When Co3NbO6 (R3) is calculated with r²SCAN+U, the volume is 10 Å³/atom.
We ran r²SCAN+U on TiCl2 (P-3m1) and found that its volume is 24 Å³/atom.
When Cs2TlLuF6 (P2_1/c) is calculated with r²SCAN, the volume is 22 Å³/atom.
We ran r²SCAN on Li2ZnO2 (I4/mmm) (no spin) and found that its volume is 10 Å³/atom.
When VCoAs (F-43m) is calculated with r²SCAN, the volume is 14 Å³/atom.
We ran r²SCAN on Ba3Er4O9 (P3) and found that its volume is 17 Å³/atom. When Ba3Er4O9 (R3) is measured, the volume is 16.76 Å³/atom (diffraction).
We ran r²SCAN on Ti8H9 (Fm-3m) and found that its volume is 9 Å³/atom.
We ran r²SCAN on Cu4GeO8 (F-43m) and found that its volume is 11 Å³/atom.
When Lu3IrAu2In3 (P-62m) (no spin) is calculated with r²SCAN, the volume is 21 Å³/atom.
When BaNiO2 (I2_12_12_1) is calculated with r²SCAN+U, the volume is 17 Å³/atom. As measured, BaNiO2 (Cmcm) has a volume of 15.58 Å³/atom (diffraction).
When HfNi3H4 (Pmn2_1) is calculated with r²SCAN, the volume is 8 Å³/atom.
We ran PBE on ErIr2Si2 (P4/nmm) and found that its volume is 17 Å³/atom.
We ran r²SCAN+D4 on AuSBr (P21/c) and found that its volume is 26 Å³/atom.
When low cristobalite (SiO2) is calculated with PBE, the volume is 15 Å³/atom. When it is measured, the volume is 14.27 Å³/atom (296 K, diffraction).
We ran r²SCAN+D4 on SbTe (P-3m1) and found that its volume is 33 Å³/atom.
When Rb3V3O8 (P-3m1) is calculated with r²SCAN, the volume is 16 Å³/atom.
When NaCaGaH6 (Pc) (no spin) is calculated with r²SCAN, the volume is 11 Å³/atom.
We ran r²SCAN on CoNiBe2 (R-3m) and found that its volume is 9 Å³/atom.
When Mn2Si3 (P-4c2) is calculated with r²SCAN, the volume is 12 Å³/atom.
We ran r²SCAN on Mn2Fe5As4 (P4mm) and found that its volume is 15 Å³/atom.
When ScZr2Si3 (Cmcm) is calculated with PBE, the volume is 18 Å³/atom.
We ran r²SCAN on WMoF6 (Fm-3m) and found that its volume is 17 Å³/atom.
When Li2FeO3 (C2/m) is calculated with r²SCAN+U, the volume is 8 Å³/atom.
When Rb3Pd2Au5 (Cmmm) is calculated with r²SCAN, the volume is 27 Å³/atom.
We ran r²SCAN+rVV10 on AgTaCl7 (P-1) and found that its volume is 26 Å³/atom.
When Li2AuSb (F-43m) is calculated with r²SCAN+rVV10, the volume is 17 Å³/atom. In experiments on it, the volume is 16.71 Å³/atom (diffraction).
We ran r²SCAN on Zn3CoO4 (Pmn2_1) and found that its volume is 12 Å³/atom.
We ran r²SCAN+D4 on Lu2Mo3O12 (P-4) and found that its volume is 13 Å³/atom.
When Cu2GeN2 (I-42d) is calculated with HSEsol, the volume is 10 Å³/atom.
When LiAgIn2Te4 (I-42m) is calculated with r²SCAN, the volume is 34 Å³/atom.
We ran PBE on TbTaB4 (P6/mmm) and found that its volume is 10 Å³/atom.
We ran r²SCAN+rVV10 on Rb4CuO2I2 (Ibam) and found that its volume is 32 Å³/atom.